Computed values

HSE06 hybrid DFT gives a (11-20)-oriented K3LaBr6 surface (R-3, no. 148) (8.2 Å film) a mean distance to the closest neighbouring atom of 3.018 Å, a distance between the top and bottom atomic planes of the slab of 6.545 Å and a smallest interatomic separation of 2.890 Å.
r2SCAN meta-GGA predicts that a (100)-oriented CoPt2 surface (I4/mmm, no. 139) (5.4 Å film) has a work function Φ of 5.18 eV.
DFT-LDA predicts that a (010)-oriented Ag2PbBr4 surface (C2/m, no. 12) (11.2 Å film) (remark: doubtful: it includes the strain energy of another functional's geometry) has a surface formation energy of 0.27 J/m^2.
DFT (PBEsol) predicts that the (100) surface of NpRh2Ge2 (I4/mmm) (6.1 Å film) has a magnetization M of 0.85 μ_B/atom.
HSE03 predicts that a (110)-oriented IrGe surface (Pnma, no. 62) (7.5 Å film) has a work function Φ of 4.79 eV.
DFT (PBEsol) predicts that a neutral Y-on-Li antisite in LiYF4 (I41/a) (24-atom cell, from the pure elements) has a formation energy E_f of 3.32 eV.
HSE06 hybrid DFT predicts that a (11-20)-oriented RbCdIrCl6 surface (P312, no. 149) (13.0 Å film) has a mean distance to the closest neighbouring atom of 2.450 Å, a distance between the top and bottom atomic planes of the slab of 12.82 Å and a smallest interatomic separation of 2.236 Å.
HSE06 hybrid DFT predicts that Mg3Au2In4 (C2/m, no. 12) has a heat of formation of -0.28 eV per atom.
DFT (PBEsol) gives Zr_Hf (14-fold site) in Hf5Fe2Au (I4/mcm, no. 140) (1 in 20) an electronic DOS in a window of about ±0.4 eV centered on the Fermi energy of 0.908 states/eV per atom.
DFT (PBEsol) predicts that neutral N_i in UPd5Al2 (Fmmm, no. 69) (32-atom cell, from the pure elements) has a formation energy E_f of -0.12 eV.
r2SCAN+rVV10 predicts that a neutral Se-on-Pt antisite in a sheet of MnPt2Se6 (27-atom cell) has an ionization energy of 5.69 eV.
r2SCAN+SOC predicts that a neutral Zr interstitial in Zr4GaGeC2 (P-6m2) (32-atom cell) has an electronic DOS in a window of about ±0.4 eV centered on the Fermi energy of 0.376 states/eV per atom.
r2SCAN+SOC gives In_Ge (site 1 of 3) in La2Cu3GaGe4 (P-4m2, no. 115) (1 in 16) an electronic DOS in a window of about ±0.4 eV centered on the Fermi energy of 0.255 states/eV per atom.
r2SCAN meta-GGA predicts that a (001)-oriented rock-salt YSe surface (11.4 Å film) has a mean distance to the closest neighbouring atom of 2.878 Å, a distance between the top and bottom atomic planes of the slab of 9.335 Å and a smallest interatomic separation of 2.833 Å.
r2SCAN meta-GGA gives Al_Nb in δ′-NbN (1 in 18) a cell length a of 2.966 Å, a length of lattice vector c of 5.553 Å, a mean distance between the dopant and its 6 nearest neighbours of 2.164 Å and a change in cell volume per atom of -0.759 %.
r2SCAN meta-GGA gives Cd_Mg in Mg2ZnGa9 (P4/mmm, no. 123) (1 in 4) an electronic DOS in a window of about ±0.4 eV centered on the Fermi energy of 0.334 states/eV per atom.
r2SCAN meta-GGA gives a (010)-oriented SrAg2InGa surface (Imm2, no. 44) (8.9 Å film) a surface formation energy of 0.79 J/m^2.
r2SCAN meta-GGA predicts that Nb_V (next to 6 Se) in Hf3V2Se9Te (P3m1, no. 156) (1 in 6) (remark: doubtful: it includes the strain energy of another functional's geometry) has a substitution energy E_sub of -0.75 eV.
DFT (PBEsol) predicts that TiNi2 (P6_3/mmc, no. 194) (remark: without LO-TO splitting) has a highest-frequency Γ mode without LO–TO splitting of 404 cm-1.
r2SCAN meta-GGA predicts that a neutral N vacancy (site 2 of 4) in Hf4NbCN4 (R3m) (30-atom cell, from the pure elements) (remark: doubtful) has a formation energy E_f of 2.42 eV.
DFT-LDA predicts that a (10-10)-oriented MgRh3In2 surface (P-3m1, no. 164) (15.5 Å film) has an electronic DOS in a window of about ±0.2 eV centered on the Fermi energy of 0.406 states/eV per atom.
TASK predicts that Pb5SnS6 (P2/m, no. 10) has a calculated lowest direct bandgap of 1.019 eV.
HSE06 hybrid DFT gives P_Hg in Cu2HgSnS4 (I-42m, no. 121) (1 in 4) a calculated widest band gap in the vicinity of the Fermi level of 0.331 eV and a calculated energy of the lowest unoccupied state relative to the highest occupied state of 0.000 eV. In the lab, undoped Cu2HgSnS4 (I-42m) shows a band gap of 0.9 eV (powder, diffuse reflectance).
BEEF-vdW predicts that a (10-11)-oriented RaAs2O6 surface (P-31m, no. 162) (7.0 Å film) has an electron affinity (EA) of 2.92 eV.
DFT (PBEsol) predicts that BaScAu (P4/nmm, no. 129) has an electronic DOS in a window of about ±0.2 eV centered on the Fermi energy of 1.460 states/eV per atom.
MVS gives ordered LaP0.2Sb0.8 (I4/mmm, no. 139) an electronic DOS in a window of about ±0.4 eV centered on the Fermi energy of 0.083 states/eV per atom.
DFT-LDA gives Te_Se in YTlSSe (P6_3mc, no. 186) (1 in 8) a calculated widest band gap in the vicinity of the Fermi level of 1.219 eV and a calculated energy of the lowest unoccupied state relative to the highest occupied state of 1.219 eV.
DFT (PBEsol) predicts that a (110)-oriented PtAu3 surface (P4/mmm, no. 123) (8.1 Å film) has an electronic DOS in a window of about ±0.2 eV centered on the Fermi energy of 0.448 states/eV per atom.
DFT (PBEsol) predicts that a (001)-oriented AgNiO2 surface (C2/c, no. 15) (9.9 Å film) has a work function Φ of 4.88 eV.
r2SCAN meta-GGA predicts that Ag_Pd (13-fold site) in Pd2Bi (P-62m, no. 189) (1 in 18) has an electronic DOS in a window of about ±0.4 eV centered on the Fermi energy of 0.476 states/eV per atom.
r2SCAN+SOC predicts that BaGa3Si (I4mm, no. 107) has an electronic DOS in a window of about ±0.4 eV centered on the Fermi energy of 0.230 states/eV per atom.
HSE06 hybrid DFT predicts that a (010) film of SrAu2AgGe (about 9 Å thick ({100} on the underlying tetragonal axes), with Si for the outermost Ge) has an electronic DOS in a window of about ±0.2 eV centered on the Fermi energy of 0.315 states/eV per atom.